Within DFT-LDA, 3R-NbS2 is found to have an electronic density of states near the Fermi level (within about 0.2 eV) of 0.842 states/eV per atom and an average v_F of 2.640 10⁵ m/s.
Within LAK, LiCuPbN2 (P-4m2) (remark: doubtful) is found to have an electronic density of states near the Fermi level (within about 0.2 eV) of 0.113 states/eV per atom.
A 2D slab of MnPS3 (using the MnPSe3 cell parameters) was studied in rSCAN, where its VBM depth below vacuum equals 5.87 eV.
Within GGA-PBEsol, MoWN2 (#156) (uniaxially strained by +2.4% along [11-20]) is found to have an atomic volume of 10.0 Å³ per atom.
Within PW91, NbTaLi2S6 (#148) is found to have an electronic density of states near the Fermi level (within about 0.2 eV) of 0.047 states/eV per atom.
GeSi5C6 (#156) was studied in SevenNet-l3i5+D3(BJ) (machine-learned potential), where its atomic volume equals 10.6 Å³ per atom.
Within PBE+U, Cs2CoF4 (I4/mmm) is found to have an a-axis length of 4.331 Å and a unit-cell edge length c of 14.81 Å.
Within DFT-LDA, MoW3O12 (#107) (uniaxially strained by +1% along [110]) (remark: doubtful) is found to have a hole effective mass m_h* harmonically averaged over directions of 1.658 m_e.
VSn2S3Se3 (P3m1) was studied in DFT-LDA, where its electronic density of states near the Fermi level (within about 0.2 eV) equals 0.271 states/eV per atom, its spin polarisation near the Fermi level equals 58.61 % and its largest local spin magnetic moment μ_spin equals 1.060 μ_B.
Within EAM (force field), NiCo3Fe4 (#65) (+3% shear, axes [100] and [010]) is found to have an elastic strain energy of 3.931 meV atom⁻¹ and a σ_shear of 3.680 GPa.
Within HSE06@PBE, wurtzite InP (-1% equibiaxial strain in (11-20)) is found to have a calculated electronic band gap of 1.48 eV. When InP (P63mc) is measured, the band gap is 1.42 eV (nanostructure, 300 K, photoluminescence).
VTiPb2O6 (#123) was studied in SevenNet-l3i5 (machine-learned potential), where its lowest Γ-point phonon frequency excluding acoustic modes (imaginary reported as negative) equals -189.8 cm^-1.
Within r²SCAN+rVV10, clinoenstatite (MgSiO3) (P21/c) (remark: doubtful) is found to have a hole effective mass m_h* harmonically averaged over directions of 5.691 m_e.
In4Pt4Eu3 (#217) was studied in GGA-PBEsol, where its ρ equals 10.60 g/cm³, its avg. NN distance r_NN equals 2.748 Å, its a-axis length equals 8.098 Å and its ⟨d⟩ from the Pt site to its 7 NNs equals 2.740 Å.
Within PBE+D3(BJ), WNbS2Te2 (#156) is found to have a lowest Γ-point phonon frequency excluding acoustic modes (imaginary reported as negative) of 26.08 cm^-1.
Within PET-OMAD-S (machine-learned potential), Pb3Mg3S5Se (#156) is found to have a shear modulus (VRH average) of 34.96 GPa, an E_Hill of 88.17 GPa, a second-order elastic constant C11 of 97.24 GPa, a second-order elastic constant C12 of 37.74 GPa, a second-order elastic constant C13 of 43.66 GPa and a second-order elastic constant C33 of 111.6 GPa.
Within PBE0, Al2InSc3N6 (#99) (-0.8% equibiaxial strain in (001)) is found to have a calculated min. direct gap of 2.247 eV.
Within PBE+D3(BJ), Sn2Ge2SSe7 (Cm) (+1% uniaxial strain along [001]) is found to have an a-axis length of 24.50 Å, a unit-cell parameter b of 3.693 Å, a unit-cell edge length c of 6.478 Å, a ρ of 5.664 g/cm³, an avg. NN distance r_NN of 2.590 Å and a shortest bond length from Sn to its first coordination sphere of 2.602 Å.
Within GGA-PBEsol, HgIn2As2Br2 (C2) (remark: doubtful: it includes the strain energy of another functional's geometry) is found to have an E_f of -0.29 eV per atom.
2H delafossite GaCuO2 was studied in PET-OMAD-S (machine-learned potential), where its lowest Γ-point phonon frequency excluding acoustic modes (imaginary reported as negative) equals 45.05 cm^-1.
Within GGA-PBEsol, NbHf4N5 (#166) (remark: doubtful) is found to have an E_f of -1.83 eV per atom.
Within GGA-PBE, RuCoAl2 (P4/mmm) (-1% uniaxial strain along [110]) is found to have an electronic density of states near the Fermi level (within about 0.2 eV) of 0.562 states/eV per atom and an average v_F of 4.239 10⁵ m/s.
In2CdSiO4 (#164) was studied in PBE+D3(BJ), where its E_f equals -1.11 eV per atom.
Within PBE+U, MnNi2V3O9 (Cmc21) is found to have an E_f of -1.98 eV per atom.